r²SCAN-L gives CaSiN2 (space group Pbca) a lattice constant a of 5.110 Å, a lattice constant b of 10.172 Å and a lattice constant c of 14.788 Å. Experiment gives it a = 5.123, b = 10.207, c = 14.823 Å (150 K, X-ray diffraction, on the paper's own axes). DFT-PBE gives Cs2CdGe3Se8 (space group P212121) a lattice constant a of 7.898 Å and a lattice constant b of 13.832 Å. Experiment gives it a = 7.705, b = 12.682, c = 17.821 Å (293 K, diffraction, on the paper's own axes). B3LYP predicts that Ca2MgSi2O7 (space group P-421m) has a lattice constant a of 7.878 Å and a lattice constant c of 5.043 Å. Measurements on it find a = 7.839, c = 5.008 Å (348 K, diffraction). r²SCANh predicts that beta-FeSi2 has a lattice constant a of 9.781 Å, a lattice constant b of 7.665 Å and a lattice constant c of 7.725 Å. Measurements on it find a = 9.879, b = 7.801, c = 7.837 Å (polycrystal, 295 K, powder X-ray diffraction, on the paper's own axes).